Computed values

With mBJ, we obtain for α-Sr3P2O8 (-0.8% isotropic strain within the (0001) plane) a hole mass (harmonic mean over directions) of 2.333 m_e.
Calculations on an isolated sheet of platinum sulfide PtS2 with MACE-MPA-0 (machine-learned potential) yield a lowest optical phonon at the zone centre (negative if imaginary) of 285.0 cm⁻¹.
Calculations on Ag3In3Sn2 intermetallic (Pmm2) with DFT-PBE yield a volume of 24.0 Å³ per atom.
Experiment gives unstrained SiO2 (Cc) a volume of 14.65 Å³/atom (diffraction). With DFT-PBE, we obtain for SiO2 (Cc) (uniaxial strain ε = +1% along [010]) a volume of 16.0 Å³ per atom.